Simulation summary

| formula | space group | theory | ΔE_f [eV/atom] | expt. |
|---|---|---|---|---|
| ZrCo4Zn | F-43m | DFT-r2SCAN | -0.17 | - |
| NaBiS2 (sodium bismuth sulfide) | Fd-3m | DFT-r2SCAN | -0.88 | - |
| InSe (indium monoselenide) | Pnnm | DFT-r2SCAN | -0.65 | InSe (R3m): formation enthalpy -118 kJ/mol, or -0.6114 eV/atom (powder, 298 K, standard enthalpy from Barin's thermochemical tables) |
| Cd15Be4GaS20 | P1 | r2SCANh | -0.87 | - |